Relaxed structures from a DFT study of interstitial Fe in Te (P3121)

They can include metastable forms and reference structures, such as a clean host or a free molecule. Learned potentials proposed many of the starting structures, and made any amorphous part.

A periodic cell (FeTe54, charge +2, atomic moments summing to 3.6 μB), relaxed in r2SCAN+rVV10 with forces of up to 0.11 eV/Å left:
55
Lattice="-13.4167 0 0 -6.7084 -11.6192 0 -6.7084 3.8731 11.8911" pbc="T T T"
Te -18.476 -8.822 0.012
Te -9.571 -8.83 0.023
Te -7.298 -4.982 0.013
Te -11.778 -4.907 0.018
Te -14.036 -1.093 0.03
Te -5.094 -1.061 0.057
Te -9.57 -1.007 0.089
Fe -16.04 -10.016 0.266
Te -16.706 -7.767 2.027
Te -7.821 -7.766 2.013
Te -14.461 -3.853 1.999
Te -10.007 -3.88 2.004
Te -5.498 -3.909 1.991
Te -12.285 -0.026 2.045
Te -3.276 0.009 2.019
Te -12.162 -7.675 2.087
Te -7.843 0.092 2.113
Te -7.24 -2.885 3.944
Te -11.766 -2.828 3.948
Te -18.542 -6.731 4.026
Te -14.007 -6.679 3.957
Te -9.573 -6.718 3.964
Te -16.236 -2.834 3.952
Te -14.049 1.025 3.987
Te -5.008 1.055 3.992
Te -9.652 1.074 4.077
Te -14.066 -8.827 5.944
Te -20.666 -4.968 5.939
Te -11.817 -4.957 5.934
Te -18.559 -8.852 5.989
Te -22.951 -8.844 5.981
Te -16.27 -4.95 5.975
Te -18.464 -1.053 5.985
Te -14.055 -1.103 5.973
Te -9.587 -1.097 5.993
Te -16.682 -7.781 7.94
Te -12.297 -7.769 7.901
Te -21.082 -7.749 7.878
Te -14.494 -3.874 7.948
Te -18.892 -3.831 7.93
Te -10.018 -3.81 7.877
Te -12.26 -0.004 7.949
Te -7.77 0.026 7.95
Te -16.681 0.021 7.967
Te -23.02 -6.555 9.616
Te -20.709 -2.681 9.777
Te -18.426 -6.762 9.89
Te -13.996 -6.727 9.905
Te -16.249 -2.834 9.896
Te -11.743 -2.775 9.853
Te -13.99 1.015 9.924
Te -18.45 1.079 9.909
Te -9.528 1.077 9.915
Te -20.502 -4.797 11.782
Te -22.934 -1.038 11.89

A periodic cell (FeTe54, charge +4), relaxed in r2SCAN+rVV10 with forces of up to 0.20 eV/Å left:
55
Lattice="-13.4167 0 0 -6.7084 -11.6192 0 -6.7084 3.8731 11.8911" pbc="T T T"
Te -9.566 -8.852 0.029
Te -16.168 -4.978 0.016
Te -11.793 -4.913 0.008
Te -14.042 -1.183 0.021
Te -5.145 -1.055 0.059
Te -9.714 -0.744 0.114
Fe -15.881 -9.864 0.206
Te -16.523 -8.078 1.933
Te -7.816 -7.782 2.017
Te -12.173 -7.693 2.012
Te -14.438 -3.87 2.011
Te -10.039 -3.865 1.964
Te -5.503 -3.94 1.988
Te -12.328 -0.071 2.043
Te -3.33 0.017 2.01
Te -7.988 0.344 2.021
Te -13.973 -6.69 3.942
Te -9.609 -6.698 3.929
Te -7.229 -2.903 3.914
Te -16.235 -2.838 3.964
Te -11.78 -2.833 3.956
Te -5.042 1.098 3.988
Te -14.102 1.028 4.051
Te -9.781 1.211 4.121
Te -18.77 -6.615 4.294
Te -14.029 -8.847 5.947
Te -20.652 -5.009 5.933
Te -11.806 -5.018 5.916
Te -22.936 -8.832 5.966
Te -16.227 -4.956 6.009
Te -14.045 -1.124 5.973
Te -9.637 -1.082 6.013
Te -18.474 -1.03 5.968
Te -18.617 -8.821 6.066
Te -21.004 -7.763 7.865
Te -12.264 -7.795 7.903
Te -18.8 -3.817 7.941
Te -9.98 -3.804 7.855
Te -16.716 0.025 7.95
Te -16.605 -7.813 7.963
Te -14.457 -3.897 7.963
Te -12.25 -0.033 7.96
Te -7.779 0.032 7.952
Te -22.959 -6.393 9.622
Te -20.705 -2.635 9.738
Te -18.413 -6.779 9.896
Te -14.009 -6.779 9.907
Te -16.268 -2.835 9.895
Te -11.727 -2.83 9.93
Te -14.013 0.985 9.941
Te -18.498 1.115 9.913
Te -9.56 1.056 9.94
Te -20.444 -4.854 11.652
Te -25.037 -5.082 11.883
Te -13.98 -1.174 11.883

A periodic cell (FeTe54, charge +4, atomic moments summing to 3.6 μB), relaxed in r2SCAN+rVV10 with forces of up to 0.11 eV/Å left:
55
Lattice="-13.4167 0 0 -6.7084 -11.6192 0 -6.7084 3.8731 11.8911" pbc="T T T"
Te -9.572 -8.803 0.033
Te -5.132 -8.78 0.019
Te -11.784 -4.893 0.009
Te -5.106 -1.086 0.033
Te -0.663 -1.091 0.004
Te -9.578 -1 0.053
Fe -16.063 -9.884 0.386
Te -16.754 -7.712 2.01
Te -7.83 -7.731 2.031
Te -14.465 -3.881 1.987
Te -5.481 -3.909 1.974
Te -10.018 -3.844 1.986
Te -12.323 -0.018 2.011
Te -3.321 -0.004 1.995
Te -12.15 -7.663 2.078
Te -7.754 0.063 2.089
Te -14.013 -6.684 3.943
Te -7.214 -2.87 3.938
Te -9.572 -6.694 3.981
Te -16.222 -2.84 3.964
Te -11.76 -2.81 3.963
Te -14.039 1.038 3.984
Te -5.033 1.069 4.01
Te -18.61 -6.647 4.091
Te -9.564 1.004 4.06
Te -14.062 -8.83 5.931
Te -11.863 -4.962 5.948
Te -20.655 -4.949 5.944
Te -22.953 -8.82 5.973
Te -18.572 -8.842 5.999
Te -16.258 -4.948 5.972
Te -18.493 -1.065 5.974
Te -14.059 -1.104 5.959
Te -9.58 -1.131 5.978
Te -21.024 -7.777 7.854
Te -16.707 -7.796 7.931
Te -12.304 -7.747 7.906
Te -14.479 -3.873 7.938
Te -10.068 -3.901 7.906
Te -18.835 -3.842 7.926
Te -16.707 0.027 7.939
Te -12.247 -0.016 7.93
Te -7.761 -0.014 7.933
Te -22.959 -6.682 9.703
Te -20.662 -2.711 9.782
Te -18.425 -6.753 9.896
Te -14.014 -6.709 9.894
Te -16.237 -2.821 9.909
Te -11.758 -2.767 9.883
Te -13.964 1.026 9.906
Te -9.511 1.024 9.916
Te -18.437 1.102 9.928
Te -20.464 -4.823 11.788
Te -22.95 -1.084 11.888
Te -13.999 -1.101 11.89

A periodic cell (FeTe54, charge -2), relaxed in r2SCAN+rVV10 with forces of up to 0.14 eV/Å left:
55
Lattice="-13.4167 0 0 -6.7084 -11.6192 0 -6.7084 3.8731 11.8911" pbc="T T T"
Te -18.286 -9.037 0.023
Te -11.82 -4.982 0.023
Te -7.333 -4.883 0.033
Te -0.718 -1.213 0.02
Te -9.478 -8.792 0.053
Te -16.325 -5.232 0.128
Te -5.1 -0.983 0.063
Fe -15.827 -9.947 0.266
Te -16.374 -8.033 1.866
Te -12.128 -7.723 2.031
Te -7.63 -7.718 2.045
Te -14.553 -3.965 2.006
Te -10.035 -3.873 1.982
Te -5.535 -3.854 2.014
Te -12.283 -0.128 2.018
Te -3.257 0.03 2.035
Te -7.961 0.304 2.049
Te -11.802 -2.859 3.946
Te -7.309 -2.761 3.921
Te -13.937 -6.732 3.956
Te -9.472 -6.667 3.97
Te -18.47 -6.645 3.975
Te -16.277 -2.903 3.969
Te -14.024 0.992 3.977
Te -4.975 1.104 3.992
Te -9.716 1.177 4.103
Te -16.358 -5.074 5.939
Te -11.777 -4.975 5.949
Te -14.077 -8.879 5.953
Te -22.891 -8.751 5.982
Te -18.569 -8.694 5.954
Te -7.386 -4.847 5.969
Te -14.043 -1.064 6.018
Te -18.485 -1.029 5.967
Te -9.656 -1.048 6.016
Te -21.031 -7.664 7.908
Te -16.665 -7.726 7.902
Te -14.511 -3.907 7.921
Te -18.945 -3.785 7.881
Te -9.943 -3.765 7.885
Te -12.304 -7.798 7.957
Te -16.719 0.031 7.968
Te -12.246 0.068 8.001
Te -7.859 0.067 7.985
Te -23.072 -6.582 9.71
Te -20.699 -2.659 9.803
Te -14.081 -6.798 9.907
Te -18.405 -6.657 9.899
Te -16.216 -2.862 9.887
Te -11.706 -2.932 9.906
Te -18.542 1.008 9.896
Te -9.62 1.015 9.938
Te -14.037 1.131 9.939
Te -20.487 -4.946 11.682
Te -16.363 3.013 11.877

A periodic cell (FeTe54, charge -1, atomic moments summing to 1.5 μB), relaxed in r2SCAN+rVV10 with forces of up to 0.14 eV/Å left:
55
Lattice="-13.4167 0 0 -6.7084 -11.6192 0 -6.7084 3.8731 11.8911" pbc="T T T"
Te -18.42 -8.917 0.006
Te -16.288 -5.062 0.045
Te -11.818 -4.97 0.022
Te -7.333 -4.899 0.027
Te -14.067 -1.141 0.033
Te -9.48 -8.797 0.05
Te -5.077 -1.02 0.051
Fe -15.776 -10.009 0.319
Te -16.521 -7.954 1.855
Te -12.127 -7.676 2.05
Te -7.657 -7.716 2.046
Te -14.525 -3.933 2.01
Te -10.027 -3.894 1.99
Te -5.548 -3.853 2.02
Te -12.265 -0.067 2.032
Te -3.258 0.016 2.037
Te -7.881 0.151 2.154
Te -13.996 -6.743 3.933
Te -11.787 -2.848 3.934
Te -9.465 -6.675 3.964
Te -18.469 -6.637 4.007
Te -16.266 -2.885 3.973
Te -7.327 -2.806 3.95
Te -14.026 1.005 3.976
Te -4.958 1.113 4.002
Te -9.707 1.156 4.074
Te -18.565 -8.727 5.942
Te -11.775 -4.943 5.948
Te -14.076 -8.871 5.952
Te -22.89 -8.775 5.974
Te -16.338 -5.034 5.955
Te -7.389 -4.891 5.978
Te -14.053 -1.086 5.999
Te -9.653 -1.029 6.005
Te -5.083 -1.037 5.96
Te -16.674 -7.764 7.918
Te -12.293 -7.802 7.922
Te -21.096 -7.673 7.933
Te -14.505 -3.899 7.933
Te -18.961 -3.8 7.889
Te -9.971 -3.777 7.888
Te -16.735 0.014 7.961
Te -12.275 0.038 7.968
Te -7.84 0.05 7.973
Te -23.081 -6.623 9.714
Te -20.7 -2.683 9.802
Te -14.042 -6.781 9.896
Te -18.386 -6.703 9.886
Te -16.224 -2.856 9.897
Te -11.743 -2.847 9.866
Te -18.539 1.003 9.891
Te -9.584 1.027 9.937
Te -14.025 1.095 9.913
Te -20.429 -4.931 11.715
Te -16.324 2.935 11.889

A periodic cell (FeTe54, charge +1, atomic moments summing to 2.9 μB), relaxed in r2SCAN+rVV10 with forces of up to 0.11 eV/Å left:
55
Lattice="-13.4167 0 0 -6.7084 -11.6192 0 -6.7084 3.8731 11.8911" pbc="T T T"
Te -18.395 -8.824 0.046
Te -9.568 -8.824 0.028
Te -7.297 -4.953 0.019
Te -11.793 -4.932 0.03
Te -14.049 -1.094 0.036
Te -5.09 -1.046 0.043
Te -9.559 -1.047 0.09
Fe -16.052 -10.099 0.198
Te -7.793 -7.765 2.005
Te -16.637 -7.726 2.039
Te -14.479 -3.86 2.002
Te -10.017 -3.919 2.021
Te -5.502 -3.884 1.992
Te -3.281 0.012 2.02
Te -12.201 -7.69 2.062
Te -12.293 -0.033 2.052
Te -7.843 0.094 2.09
Te -7.247 -2.877 3.948
Te -11.774 -2.843 3.949
Te -18.48 -6.74 3.992
Te -14.001 -6.669 3.972
Te -9.541 -6.722 3.959
Te -16.237 -2.833 3.959
Te -14.046 1.019 3.992
Te -5.013 1.063 3.985
Te -9.632 1.078 4.05
Te -11.81 -4.958 5.942
Te -18.518 -8.851 5.978
Te -22.949 -8.822 5.983
Te -14.065 -8.832 5.956
Te -20.694 -4.965 5.957
Te -16.27 -4.953 5.981
Te -14.054 -1.098 5.983
Te -9.598 -1.098 5.989
Te -18.47 -1.049 5.981
Te -16.676 -7.772 7.939
Te -12.303 -7.773 7.92
Te -21.105 -7.737 7.894
Te -18.914 -3.827 7.924
Te -10.012 -3.763 7.867
Te -12.255 0.017 7.948
Te -14.494 -3.874 7.959
Te -16.699 0.02 7.97
Te -7.787 0.021 7.951
Te -23.04 -6.531 9.59
Te -20.711 -2.691 9.797
Te -18.43 -6.737 9.885
Te -13.997 -6.72 9.917
Te -16.245 -2.833 9.906
Te -11.736 -2.783 9.854
Te -13.989 1.039 9.915
Te -18.47 1.057 9.911
Te -9.543 1.078 9.905
Te -20.544 -4.832 11.791
Te -22.952 -1.049 11.889

A periodic cell (FeTe54, charge +1, atomic moments summing to 4.2 μB), relaxed in r2SCAN+rVV10:
55
Lattice="-13.4167 0 0 -6.7084 -11.6192 0 -6.7084 3.8731 11.8911" pbc="T T T"
Te -18.399 -8.777 0.018
Te -9.576 -8.837 0.038
Te -7.298 -4.959 0.015
Te -16.208 -4.88 0.003
Te -14.005 -1.068 0.046
Te -5.09 -1.046 0.045
Fe -16.068 -10.164 0.129
Te -11.799 -4.979 0.056
Te -9.628 -1.147 0.145
Te -7.796 -7.767 2.007
Te -10.024 -3.976 2.044
Te -5.5 -3.871 1.991
Te -14.441 -3.839 2.012
Te -3.267 0.029 2.02
Te -16.645 -7.724 2.055
Te -12.171 -7.698 2.113
Te -12.219 -0.019 2.064
Te -7.871 0.098 2.068
Te -9.566 -6.714 3.946
Te -7.247 -2.858 3.946
Te -16.219 -2.814 3.95
Te -18.487 -6.729 3.981
Te -13.979 -6.69 4.006
Te -11.755 -2.883 3.981
Te -14.016 1.038 3.979
Te -5.021 1.065 3.983
Te -9.649 1.085 4.056
Te -20.683 -4.962 5.933
Te -22.961 -8.862 5.963
Te -18.538 -8.878 5.993
Te -14.121 -8.911 5.984
Te -16.275 -4.973 5.98
Te -11.822 -5.021 5.969
Te -14.061 -1.106 5.969
Te -9.628 -1.14 6.023
Te -18.467 -1.048 5.986
Te -21.084 -7.76 7.853
Te -12.296 -7.791 7.913
Te -18.907 -3.826 7.922
Te -9.982 -3.712 7.855
Te -7.773 0.056 7.945
Te -16.68 -7.755 7.953
Te -14.51 -3.864 7.952
Te -16.695 0.038 7.972
Te -12.266 0.027 7.95
Te -23.053 -6.51 9.482
Te -20.71 -2.668 9.762
Te -11.714 -2.716 9.824
Te -18.449 -6.719 9.895
Te -13.98 -6.71 9.919
Te -16.253 -2.821 9.91
Te -18.458 1.081 9.916
Te -14.011 1.068 9.923
Te -9.523 1.114 9.914
Te -20.599 -4.808 11.817

A periodic cell (FeTe54, charge +3, atomic moments summing to 3 μB), relaxed in r2SCAN+rVV10 with forces of up to 0.16 eV/Å left:
55
Lattice="-13.4167 0 0 -6.7084 -11.6192 0 -6.7084 3.8731 11.8911" pbc="T T T"
Te -9.557 -8.829 0.033
Te -5.12 -8.81 0.018
Te -16.216 -4.963 0.009
Te -11.786 -4.905 0.011
Te -14.062 -1.099 0.026
Te -5.106 -1.075 0.045
Te -9.555 -0.968 0.101
Fe -16.025 -9.89 0.313
Te -16.774 -7.806 2.026
Te -7.811 -7.753 2.016
Te -14.454 -3.873 1.996
Te -10.03 -3.869 1.984
Te -5.48 -3.924 1.978
Te -12.312 -0.016 2.037
Te -3.308 0 2.005
Te -12.134 -7.665 2.073
Te -7.804 0.082 2.137
Te -14.018 -6.699 3.922
Te -7.228 -2.872 3.91
Te -11.768 -2.802 3.945
Te -9.58 -6.719 3.965
Te -16.228 -2.84 3.96
Te -14.061 1.033 3.97
Te -5.013 1.077 4.013
Te -18.642 -6.641 4.128
Te -9.646 1.049 4.071
Te -14.062 -8.841 5.931
Te -20.622 -4.984 5.907
Te -11.846 -4.966 5.924
Te -22.929 -8.826 5.98
Te -18.597 -8.833 6
Te -16.242 -4.949 5.98
Te -18.464 -1.056 5.978
Te -14.047 -1.091 5.972
Te -9.597 -1.103 6.004
Te -21.054 -7.752 7.886
Te -16.698 -7.808 7.929
Te -12.297 -7.769 7.904
Te -14.47 -3.87 7.943
Te -10.064 -3.855 7.872
Te -18.816 -3.835 7.923
Te -12.253 0 7.949
Te -7.766 -0.002 7.946
Te -16.697 0.026 7.958
Te -23.005 -6.575 9.659
Te -20.664 -2.705 9.761
Te -18.411 -6.757 9.9
Te -14.024 -6.735 9.879
Te -16.255 -2.838 9.9
Te -11.748 -2.767 9.866
Te -13.987 1.025 9.907
Te -9.525 1.024 9.93
Te -18.449 1.103 9.929
Te -20.432 -4.809 11.769
Te -13.994 -1.106 11.889

A periodic cell (FeTe54, charge +2, atomic moments summing to 3.6 μB), relaxed in r2SCAN+rVV10 with forces of up to 0.12 eV/Å left:
55
Lattice="-13.4167 0 0 -6.7084 -11.6192 0 -6.7084 3.8731 11.8911" pbc="T T T"
Te -9.565 -8.85 0.032
Te -7.324 -4.953 0.018
Te -5.09 -1.094 0.003
Te -9.529 -1.043 0.001
Te -7.647 -7.852 1.9
Te -12.232 -7.778 1.877
Te -16.772 -7.746 1.947
Te -10.149 -3.964 1.96
Te -5.528 -3.87 1.987
Te -14.552 -3.835 1.957
Te -12.245 -0.041 1.966
Te -7.759 0.033 1.967
Te -3.284 -0.03 1.979
Fe -11.452 -5.721 3.533
Te -18.482 -6.721 3.923
Te -13.988 -6.702 3.881
Te -16.282 -2.808 3.938
Te -7.309 -2.849 3.919
Te -13.986 0.994 3.926
Te -5.024 1.002 3.947
Te -9.524 1.069 3.921
Te -11.881 -2.826 4.001
Te -9.236 -6.916 4.088
Te -14.005 -8.821 5.948
Te -16.289 -4.937 5.947
Te -18.511 -1.097 5.937
Te -14.03 -1.088 5.946
Te -9.539 -1.026 5.929
Te -18.511 -8.835 5.953
Te -20.66 -4.891 5.987
Te -22.96 -9.007 6.075
Te -11.833 -4.879 6.062
Te -21.119 -7.804 7.943
Te -16.721 -7.753 7.917
Te -12.258 -7.72 7.921
Te -18.882 -3.852 7.944
Te -16.713 -0.05 7.944
Te -12.216 -0.02 7.927
Te -7.775 0.041 7.912
Te -14.556 -3.855 7.968
Te -9.89 -3.823 7.99
Te -22.916 -6.725 9.875
Te -18.471 -6.727 9.878
Te -14.023 -6.691 9.88
Te -20.752 -2.838 9.85
Te -16.266 -2.825 9.93
Te -11.759 -2.798 9.876
Te -18.508 1.034 9.87
Te -13.986 1.001 9.889
Te -9.554 1.069 9.866
Te -20.86 -4.993 11.751
Te -18.653 -1.097 11.795
Te -11.835 -4.941 11.863
Te -9.598 -1.057 11.865
Te -7.329 2.788 11.872

A periodic cell (FeTe54, charge +2, atomic moments summing to 3.6 μB), relaxed in r2SCAN+rVV10 with forces of up to 0.17 eV/Å left:
55
Lattice="-13.4167 0 0 -6.7084 -11.6192 0 -6.7084 3.8731 11.8911" pbc="T T T"
Te -18.503 -8.856 0.037
Te -9.59 -8.851 0.024
Te -14.028 -8.842 0.04
Te -7.324 -4.982 0.029
Te -16.241 -4.907 0.031
Te -9.531 -1.129 0.023
Te -5.089 -1.046 0.029
Te -9.914 -3.91 1.906
Te -12.237 0.03 1.938
Te -16.686 -7.767 1.98
Te -7.783 -7.783 1.99
Te -12.25 -7.729 2
Te -14.464 -3.853 2.001
Te -5.513 -3.878 1.987
Te -7.753 0.023 2.012
Te -3.309 0.013 2.007
Te -11.671 -2.723 3.769
Te -18.465 -6.684 3.92
Te -13.997 -6.666 3.95
Te -7.278 -2.881 3.927
Te -13.956 1.032 3.93
Te -5.081 1.048 3.948
Te -9.565 1.143 3.878
Te -9.518 -6.747 3.953
Te -16.214 -2.829 3.957
Te -22.968 -8.856 5.948
Te -18.484 -8.766 5.909
Te -16.326 -4.969 5.937
Te -11.743 -4.687 5.894
Te -9.467 -1.05 5.911
Te -14.032 -8.768 5.956
Te -20.737 -4.969 5.968
Te -13.993 -1.096 6.006
Te -5.116 -1.073 5.956
Fe -11.596 -2.245 7.15
Te -21.178 -7.785 7.931
Te -16.704 -7.725 7.935
Te -12.258 -7.698 7.917
Te -18.944 -3.882 7.939
Te -16.765 -0.009 7.93
Te -14.579 -3.913 7.962
Te -7.77 0.038 7.979
Te -12.285 0.199 7.988
Te -9.808 -3.899 8.054
Te -22.918 -6.792 9.914
Te -18.478 -6.704 9.89
Te -14.007 -6.701 9.89
Te -20.699 -2.843 9.91
Te -16.292 -2.845 9.929
Te -11.71 -2.753 9.938
Te -18.507 1.039 9.874
Te -9.551 1.079 9.895
Te -14.126 1.075 10.023
Te -18.501 -1.081 11.874
Te -7.341 2.804 11.881

A periodic cell (FeTe54, charge +1, atomic moments summing to 2.9 μB), relaxed in r2SCAN+rVV10 with forces of up to 0.10 eV/Å left:
55
Lattice="-13.4167 0 0 -6.7084 -11.6192 0 -6.7084 3.8731 11.8911" pbc="T T T"
Te -14.02 -8.774 0.022
Te -9.526 -8.794 0.01
Te -7.304 -4.892 0.034
Te -9.542 -1.073 0.008
Te -5.085 -1.005 0.042
Te -9.849 -3.983 1.895
Te -12.181 0.054 1.856
Te -16.685 -7.655 1.991
Te -12.226 -7.74 2.009
Te -7.717 -7.712 1.979
Te -14.53 -3.884 1.967
Te -5.501 -3.825 2.021
Te -7.754 -0.005 1.988
Te -3.303 0.031 2.011
Te -11.811 -3.237 3.834
Te -9.481 -6.727 3.945
Te -18.454 -6.631 3.943
Te -7.296 -2.819 3.945
Te -13.889 1.109 3.884
Te -9.53 1.065 3.948
Te -13.991 -6.742 3.982
Te -16.213 -2.81 3.96
Te -5.057 1.054 3.965
Fe -11.769 -0.778 4.404
Te -9.615 -1.09 5.916
Te -22.926 -8.809 5.959
Te -14.016 -8.838 6.02
Te -18.459 -8.702 5.984
Te -11.78 -5.148 6.04
Te -20.733 -4.924 5.968
Te -16.262 -4.92 5.967
Te -18.507 -1.058 5.973
Te -13.853 -0.967 5.996
Te -21.158 -7.722 7.94
Te -14.457 -3.88 7.936
Te -10.008 -3.862 7.918
Te -18.948 -3.839 7.946
Te -16.708 0.008 7.943
Te -12.199 -7.774 7.985
Te -16.69 -7.665 7.966
Te -7.741 0.061 8.011
Te -12.165 0.147 8.059
Te -22.932 -6.695 9.887
Te -13.985 -6.732 9.912
Te -18.466 -6.635 9.912
Te -20.704 -2.797 9.9
Te -16.206 -2.83 9.886
Te -11.769 -2.78 9.859
Te -18.417 1.007 9.919
Te -13.99 1.126 9.941
Te -9.516 1.094 9.898
Te -11.752 -4.836 11.867
Te -18.448 -1.137 11.883
Te -9.614 -1.055 11.889
Te -20.758 2.739 11.871

A periodic cell (FeTe54, atomic moments summing to 2.1 μB), relaxed in r2SCAN+rVV10:
55
Lattice="-13.4167 0 0 -6.7084 -11.6192 0 -6.7084 3.8731 11.8911" pbc="T T T"
Te -7.279 -4.897 0.019
Te -14.01 -1.188 0.056
Fe -12.408 -2.733 1.585
Te -16.694 -7.731 1.971
Te -12.222 -7.694 1.952
Te -7.752 -7.733 1.978
Te -5.467 -3.846 1.994
Te -12.231 -0.037 1.98
Te -7.702 0.042 1.967
Te -3.262 0.004 1.985
Te -14.549 -3.993 2.131
Te -10.016 -3.764 2.075
Te -18.447 -6.691 3.938
Te -13.979 -6.736 3.948
Te -9.503 -6.711 3.937
Te -7.225 -2.805 3.946
Te -9.464 1.066 3.925
Te -5.045 1.077 3.913
Te -16.333 -2.763 4.014
Te -14.021 1.045 3.961
Te -11.775 -2.707 4.111
Te -22.941 -8.802 5.932
Te -18.458 -8.801 5.947
Te -14.015 -8.844 5.946
Te -20.706 -4.923 5.946
Te -5.07 -1.024 5.922
Te -11.825 -5.019 6.028
Te -16.275 -4.907 5.972
Te -14.088 -1.038 5.977
Te -9.487 -1.029 5.979
Te -21.129 -7.717 7.906
Te -16.672 -7.726 7.93
Te -12.226 -7.677 7.916
Te -18.941 -3.842 7.935
Te -14.48 -3.797 7.924
Te -10.006 -3.846 7.927
Te -12.208 0.017 7.935
Te -16.667 0.067 7.879
Te -7.717 0.017 7.956
Te -18.441 1.246 9.74
Te -22.883 -6.655 9.849
Te -13.965 -6.663 9.849
Te -18.441 -6.699 9.874
Te -20.717 -2.813 9.87
Te -16.223 -2.784 9.887
Te -11.757 -2.772 9.878
Te -9.516 1.019 9.896
Te -13.96 1.054 9.895
Te -18.487 -0.782 11.835
Te -20.71 -4.912 11.883
Te -16.235 -4.913 11.882
Te -11.763 -4.898 11.862
Te -9.586 -1.103 11.877
Te -11.761 2.813 11.888
Te -16.202 2.878 11.858

A periodic cell (FeTe54, atomic moments summing to 2.1 μB), relaxed in r2SCAN+rVV10 with forces of up to 0.12 eV/Å left:
55
Lattice="-13.4167 0 0 -6.7084 -11.6192 0 -6.7084 3.8731 11.8911" pbc="T T T"
Te -18.465 -8.797 -0.001
Te -14.023 -8.828 0.022
Te -9.639 -8.839 0.004
Te -11.765 -4.934 0.033
Te -9.536 -1.053 0.033
Te -5.645 -3.98 1.921
Te -14.354 -3.87 1.876
Te -3.291 0.223 1.869
Te -16.69 -7.744 1.991
Te -12.222 -7.706 1.993
Te -7.832 -7.724 1.96
Te -9.948 -3.865 2.002
Te -12.206 0.02 1.95
Te -7.748 0.004 2.017
Te -16.419 -2.642 3.384
Te -14.01 1.095 3.832
Te -18.497 -6.779 3.936
Te -13.981 -6.69 3.945
Te -9.559 -6.691 3.935
Te -11.721 -2.82 3.935
Te -4.992 1.027 3.929
Te -7.25 -2.898 3.967
Te -9.517 1.025 3.955
Fe -16.049 -2.564 5.771
Te -13.991 -1.026 5.803
Te -14.004 -8.814 5.949
Te -9.579 -8.841 5.945
Te -16.383 -5.058 5.942
Te -18.524 -8.914 5.99
Te -20.775 -5.037 5.957
Te -11.789 -4.904 5.961
Te -9.537 -1.085 5.967
Te -18.194 -1.185 6.051
Te -21.205 -7.744 7.929
Te -12.221 -7.723 7.925
Te -9.975 -3.857 7.938
Te -14.713 -3.731 7.877
Te -7.712 -0.014 7.926
Te -16.736 -7.858 7.961
Te -18.977 -3.984 7.966
Te -12.168 0.045 8.044
Te -16.61 0.15 8.063
Te -18.492 -6.755 9.873
Te -22.939 -6.684 9.893
Te -13.976 -6.714 9.867
Te -20.71 -2.867 9.899
Te -16.413 -2.762 9.883
Te -11.737 -2.818 9.878
Te -9.441 1.034 9.882
Te -18.453 1.116 9.925
Te -13.935 1.07 9.917
Te -14.143 -1.155 11.846
Te -22.9 -1.102 11.852
Te -20.734 2.774 11.86
Te -11.805 2.761 11.876

A periodic cell (FeTe54, atomic moments summing to 3.5 μB), relaxed in r2SCAN+rVV10:
55
Lattice="-13.4167 0 0 -6.7084 -11.6192 0 -6.7084 3.8731 11.8911" pbc="T T T"
Te -9.649 -8.866 0.024
Te -18.467 -8.783 0.007
Te -14.025 -8.841 0.017
Te -7.476 -5.07 0.001
Te -5.09 -1.163 0.01
Te -9.534 -1.056 0.037
Te -11.787 -4.979 0.056
Te -14.291 -3.903 1.816
Te -5.616 -3.979 1.915
Te -3.252 0.227 1.866
Te -16.696 -7.723 1.993
Te -12.24 -7.714 1.995
Te -7.808 -7.692 1.955
Te -9.976 -3.862 2.023
Te -12.213 0.04 1.955
Te -7.758 0.016 2.008
Te -16.376 -2.681 3.28
Te -13.997 1.131 3.836
Te -9.536 -6.665 3.936
Te -11.761 -2.819 3.945
Te -4.969 1.11 3.876
Te -18.475 -6.742 3.952
Te -14.005 -6.676 3.951
Te -7.24 -2.881 3.95
Te -9.524 1.038 3.954
Fe -16.105 -2.628 5.746
Te -14.025 -1.019 5.839
Te -22.95 -8.791 5.946
Te -14.008 -8.821 5.949
Te -18.538 -8.96 6.011
Te -16.42 -5.176 5.959
Te -20.735 -4.977 5.972
Te -11.799 -4.922 5.967
Te -18.253 -1.081 6.003
Te -9.545 -1.099 5.965
Te -21.175 -7.722 7.938
Te -12.227 -7.716 7.925
Te -14.678 -3.784 7.879
Te -9.993 -3.842 7.943
Te -7.739 -0.026 7.925
Te -16.75 -7.908 7.976
Te -18.908 -3.936 7.972
Te -12.207 0.021 8.035
Te -16.629 0.109 8.073
Te -18.469 -6.792 9.9
Te -22.928 -6.665 9.884
Te -13.986 -6.683 9.863
Te -20.694 -2.852 9.892
Te -16.376 -2.773 9.89
Te -11.739 -2.784 9.899
Te -9.475 1.031 9.865
Te -18.452 1.111 9.928
Te -13.956 1.056 9.937
Te -22.897 -1.112 11.837
Te -7.296 2.82 11.847
